DFT results

Formula  Space group  Case  Theory  Remark  Result  measured
Mn3SnC  Cmcm  -  HSE06  doubtful: it relaxed to a cell whose proportions differ from the given one's by over 8%  electronic DOS in a window of about ±0.4 eV centered on the Fermi energy 0.223 states/eV per atom; near-E_F spin polarization 14.74 %; max. atomic spin moment m_s 3.914 μ_B  Mn3SnC (cubic antiperovskite, Pm-3m): ordered moment 2.4 μB (powder, for Mn, neutron diffraction)
Ca2Ag4Zn3Al  C222  Cd substituting for Zn (8-fold site), 1 in 9  MGGAC  doubtful  electronic DOS in a window of about ±0.4 eV centered on the Fermi energy 0.398 states/eV per atom  -
L12-ordered CoPt3  -  Ni at the Co position (NiCo), sublattice concentration 1/8  HSE06  -  electronic DOS in a window of about ±0.4 eV centered on the Fermi energy 0.544 states/eV per atom; near-E_F spin polarization -4.28 %; max. atomic spin moment m_s 2.463 μ_B  -
Ba2Mg6Sn3  P31m  Ca substituting for Mg (7-fold site), 1 in 18  AM05  -  electronic DOS in a window of about ±0.4 eV centered on the Fermi energy 0.397 states/eV per atom  -
Zr4RhCo  I422  Hf at the Zr position (HfZr), sublattice concentration 1/16  MS-B86bl  -  electronic DOS in a window of about ±0.4 eV centered on the Fermi energy 1.154 states/eV per atom  -
LiYbCu2P2  P-3m1  -  HSE06  -  electronic DOS in a window of about ±0.4 eV centered on the Fermi energy 0.380 states/eV per atom  -
ZrMnGe2  P4/nmm  Zn at the Mn position (ZnMn), sublattice concentration 1/8  PBEsol  -  electronic DOS in a window of about ±0.4 eV centered on the Fermi energy 0.500 states/eV per atom; near-E_F spin polarization 7.73 %; total magnetic moment per cell 13.69 μ_B; max. atomic spin moment m_s 2.227 μ_B  -
KTiF2Cl2  P4/mmm  Sr at the K position (SrK), sublattice concentration 1/4  r2SCAN  -  electronic DOS in a window of about ±0.4 eV centered on the Fermi energy 0.251 states/eV per atom; near-E_F spin polarization 99.86 %; total magnetic moment per cell 5 μ_B; max. atomic spin moment m_s 0.944 μ_B  -